* monoclinic ordered Al1.5In0.5S3 (space group Cm, No. 8), +1% (001) biaxial strain: r2SCAN min. optical phonon freq. at Γ (imag. as negative) 61.59 1/cm, ε∞ (isotropic average) 4.065, long-wavelength refractive index n∞ averaged over polarisation directions 2.016
* VMnGa (space group I4mm), -1.5% uniaxial strain along [001]: LDA theoretical band gap 0.00 eV
* rhombohedral KNCO (space group R3m, No. 160): PBEsol min. optical phonon freq. at Γ (imag. as negative) 116.6 1/cm, ε∞ (isotropic average) 2.078, long-wavelength refractive index n∞ averaged over polarisation directions 1.442, ne − no 0.232
* orthorhombic ordered Cd0.5Zn0.5Te (space group Pmm2, No. 25), +1% (001) biaxial strain: bond-order (force field) atomic volume 30.8 A^3/atom
* cubic copper cobalt phosphide (CuCoP) (space group F-43m, No. 216): r2SCAN heat of formation -0.16 eV atom⁻¹
* cassiterite (tin dioxide): SevenNet-l3i5 (machine-learned potential) atomic volume 12.6 A^3/atom [lab value: volume = 11.92 Å³/atom (diffraction)]
* rhombohedral intermetallic Au3Cu2Sn (space group R32, No. 155): r2SCAN density 12.71 g/cc, mean nearest-neighbor separation 2.628 Å, cell length a 6.352 Å, cell length c 9.388 Å, mean bond length between the Cu site and its 6 nearest neighbours 2.621 Å
* Li2RaPbSe4 (space group I-42m): PBEsol Debye temperature from elastic wave velocities 179.3 K
* hexagonal cadmium selenide, +0.8% (11-20) biaxial strain: PBEsol atomic volume 28.5 A^3/atom [lab value: unstrained CdSe (P63mc): volume = 28.05 Å³/atom (diffraction)]
* Ru2CoAl3 (space group P4/mmm): HISS min. optical phonon freq. at Γ (imag. as negative) 135.0 1/cm
* TiS (space group P63/mmc), -2.4% biaxial strain in the (10-10) plane: LDA atomic volume 13.7 A^3/atom [lab value: unstrained TiS (P63/mmc): volume = 15.18 Å³/atom (diffraction)]
* trigonal NbSi3C4 (space group P3m1, No. 156): PBEsol min. optical phonon freq. at Γ (imag. as negative) 88.44 1/cm
* orthorhombic Pb3SnS2Se2 (space group Cmmm, No. 65), P = 2 GPa: PET-MAD-S 1.6 (machine-learned potential) (remark: without LO-TO splitting) ω_max(Γ) 226 1/cm
* rhombohedral In4AlAsSb4 (space group R3m, No. 160): r2SCAN density 5.330 g/cc, mean nearest-neighbor separation 2.745 Å, cell length a 4.516 Å, cell length c 55.48 Å, mean bond length between the As site and its 4 nearest neighbours 2.676 Å
* AlSn3Cu2 (space group Fmm2): PET-OMat-S (machine-learned potential) atomic volume 19.8 A^3/atom
* MgNi3Sc4 (space group Im-3m): PBEsol longitudinal wave speed cL in a polycrystal 5.833 km s⁻¹, vt (polycrystal) 3.239 km s⁻¹, Debye temperature from elastic wave velocities 421.4 K